Calculations on the (10-14) ilmenite CdSnO3 surface (O termination above 2 O, from the bulk band edges) with DFT-r2SCAN yield a conduction band minimum below the vacuum level of 5.66 eV. With r2SCAN with HSE06 band edges, we obtain for a zinc vacancy in Ga1 N1 O1 Zn1 (#29) (at the chemical potentials of the host's decomposition phases) a formation energy E_f of the defect with charge +4 for a Fermi level at the top of the valence band of 5.16 eV, a formation energy E_f of the defect with charge +2 for a Fermi level at the top of the valence band of 5.20 eV, a formation energy E_f of the defect with charge +1 for a Fermi level at the top of the valence band of 5.28 eV, a formation energy E_f of the defect with charge -1 for a Fermi level at the top of the valence band of 5.74 eV and a formation energy E_f of the defect with charge -2 for a Fermi level at the top of the valence band of 7.67 eV. Calculations on the (001) Cu2 Fe2 O5 Se2 Sr3 surface (#139) (half a plane of Cu termination above Se) with DFT-r2SCAN yield a surface energy per unit area of 0.87 J/m^2. With DFT-r2SCAN, we obtain for the (100) surface of YTi4N6 (Cmcm) (ending in YTi4N6 over YTi4N6) an azimuthally averaged tensile surface stress of 0.9 N/m. With r2SCAN+rVV10 with HSE06 band edges, we obtain for F on S's site in DyPSe3S (P-1) (remark: 4f levels left out) a transition level ε(0/1-) measured from the VBM of 1.13 eV and a transition level ε(0/1-) measured down from the CBM of 1.00 eV. Calculations on eulytite (Bi4Si3O12) with DFT-r2SCAN yield an E above hull of 0.0 meV atom⁻¹, a cohesive energy Ec of 5.19 eV atom⁻¹, a calculated density of 6.74 g/cc and a SOC-corrected formation energy of -2.073 eV atom⁻¹. As measured, it has a density of 6.6 g/cm³ (eulytite, 298 K, specific gravity). With r2SCAN with HSE06 band edges, we obtain for a substitutional lead impurity at the carbon site in 4H-SiC (Wyckoff site 2b, x = 1/3, y = 2/3, z = 0.44) a transition level ε(3+/2+) measured from the VBM of 0.45 eV, a transition level ε(3+/2+) measured down from the CBM of 2.69 eV, a transition level ε(2+/1+) measured from the VBM of 0.76 eV, a transition level ε(2+/1+) measured down from the CBM of 2.38 eV, a transition level ε(1+/0) measured from the VBM of 1.28 eV and a transition level ε(1+/0) measured down from the CBM of 1.86 eV. Calculations on the (100) surface of In3SbS6 (P21/m) (ending in 2 S over In, from the bulk band edges) with DFT-HSE06 yield a valence band maximum below the vacuum level of 5.92 eV. With r2SCAN with HSE06 band edges, we obtain for a substitutional chlorine impurity at the sulfur site in Ag1 Cu2 P1 S4 (#121) a zero-phonon transition energy for hole capture by the q = -1 defect of 1.31 eV, a Franck–Condon shift for hole capture at charge -1 of 0.25 eV, a mean phonon energy Eph for capture of a hole by the -1 charge state of 24 meV, a classical barrier for nonradiative hole capture in charge state -1 of 1.13 eV, a vertical emission energy for radiative hole capture by the -1 state of 1.06 eV and an emission linewidth at room temperature for hole capture by the -1 charge state of 0.28 eV. With r2SCAN with HSE06 band edges, we obtain for tellurium on the indium site in In2 O6 Te1 (#150) (Wyck. 3f, x/a = 0.71, y/b = 0, z/c = 0.5) (remark: further charges may be stable) a zero-phonon transition energy for hole capture by the q = +1 defect of 1.77 eV, a Franck–Condon shift for hole capture at charge +1 of 0.82 eV, a mean phonon energy Eph for capture of a hole by the +1 charge state of 62 meV, a S (Huang–Rhys, lower bound) for h⁺ capture at q = +1 of 13.1, a classical barrier for nonradiative hole capture in charge state +1 of 0.28 eV and a vertical emission energy for radiative hole capture by the +1 state of 0.95 eV. Calculations on the (111) surface of Zr4Pd2O (Fd-3m) (ending in 3 Zr over ZrO3) with DFT-r2SCAN yield a vacuum work function of 3.34 eV. With r2SCAN+rVV10, we obtain for the (10-2) NbS3-I surface (#2) (S termination above half a plane of S and S) an outward displacement of the outermost S atoms relative to the slab centre of 0.04 angstrom. With DFT-HSE06, we obtain for a substitutional germanium impurity at the gallium site neighboring a substitutional cadmium impurity at the gallium site in α-GaN (remark: shallow levels aren't counted) a most positive stable net charge of 1 e and a lowest charge at which the defect is stable of 0 e. Calculations on a titanium–oxygen divacancy in anatase TiO2 (#141) with DFT-HSE06 (remark: the host may rearrange around v_O–v_Ti(+2); a lower state of v_O–v_Ti(+2) may be missing) yield a net magnetic moment of the defect with charge +2 of 0 Bohr magnetons. Calculations on AuCrS2 (R-3m) with DFT-r2SCAN yield an average volume per atom of 19.3 Å^3/atom. In the lab, AuCrS2 (R3m) shows a volume of 18.78 Å³/atom (diffraction). With DFT-r2SCAN, we obtain for the (110) Co2 Sn8 Sr1 surface (#66) (Sr termination above 2 Sn) a vacuum work function of 3.78 eV. With DFT-r2SCAN, we obtain for a dilute substitutional oxygen impurity at the carbon site in C1 Hf2 (#227) (remark: with a chemical potential of -2.32 eV for the replaced atom) a solution enthalpy referenced to the pure solute element of -5.27 eV. Calculations on Cl2 O4 Sr1 (#68) with r2SCAN+rVV10 yield a layer height h from lowest to highest nucleus of 4.37 angstrom, a centre-to-centre layer separation in the crystal of 6.13 angstrom and a closest interlayer contact distance of 3.43 angstrom. Calculations on a substitutional boron impurity at the silicon site in Al2 Ca1 O6 Si1 (#9) with r2SCAN with HSE06 band edges yield a transition level ε(1+/0) measured from the VBM of 0.12 eV, a transition level ε(1+/0) measured down from the CBM of 6.53 eV, a transition level ε(0/1-) measured from the VBM of 1.25 eV and a transition level ε(0/1-) measured down from the CBM of 5.40 eV. Calculations on the (001) Ba3 In1 Pd3 surface (#63) (BaPd termination above Ba and, on the other side, Ba termination above Pd) with DFT-r2SCAN yield a mean surface excess energy per unit area of 0.49 J/m^2 and a mean direction-averaged surface stress (tensile positive) of 0.5 N/m. Calculations on the (10-12) surface of BaAgSb (P63/mmc) (ending in AgSb over 2 Ba, from the bulk band edges) with r2SCAN+rVV10 yield a valence band maximum below the vacuum level of 3.19 eV. Calculations on an interstitial copper atom in C1 Ca4 N4 (#62) with r2SCAN with HSE06 band edges (remark: further charges may be stable) yield an unpaired-spin count for q = +3 of 0.00, an unpaired-spin count for q = +2 of 1, an unpaired-spin count for q = +1 of 0.00, an unpaired-spin count for q = -1 of 0.00 and an unpaired-spin count for q = -3 of 0.00. Calculations on the (100) Cl2 Cu2 O5 Te2 surface (#81) (half a plane of O termination above Cl) with DFT-r2SCAN yield an occupied surface-state energy referenced to the valence band top of 0.17 eV, an offset of the empty surface band minimum below the bulk CBM of 0.34 eV and an azimuthally averaged tensile surface stress of 0.2 N/m. With RPA+ on HSE06's orbitals, we obtain for Al_{i} diffusion in As1 Ga1 (zinc-blende, q = +3) a 3D migration barrier of 0.95 eV.